DFT results

Task: estimate the HSE03 result for a slab model of the (11-20) surface of ordered In0.5Al0.5P (thickness ≈ 8 Å, indexed as {110} in the underlying cubic cell, As substituted for the outermost P).
Answer: calculated energy band gap 1.93 eV

Task: estimate the DFT-PBEsol result for Cu3KS2 (space group #12).
Answer: calculated energy band gap 0.46 eV
In the lab, it shows a band gap of 1.46 eV (powder, UV-vis absorption).

Task: estimate the RPBE result for a (010) slab of nickel monophosphide (NiP) (space group #61) (10.3 Å thick).
Answer: calculated energy band gap 0.00 eV

Q: What does DFT-r2SCAN give for the (110) surface of TiMoGe2Si2 (space group F222) (6.3 Å film)?
A: The calculated energy band gap is 0.00 eV.